According to r²SCANh, PbS in P4/ncc, #130 has a V/N of 27 Å^3/atom. In experiments on PbS (Fm-3m), the volume is 26.06 Å³/atom (250 K, diffraction).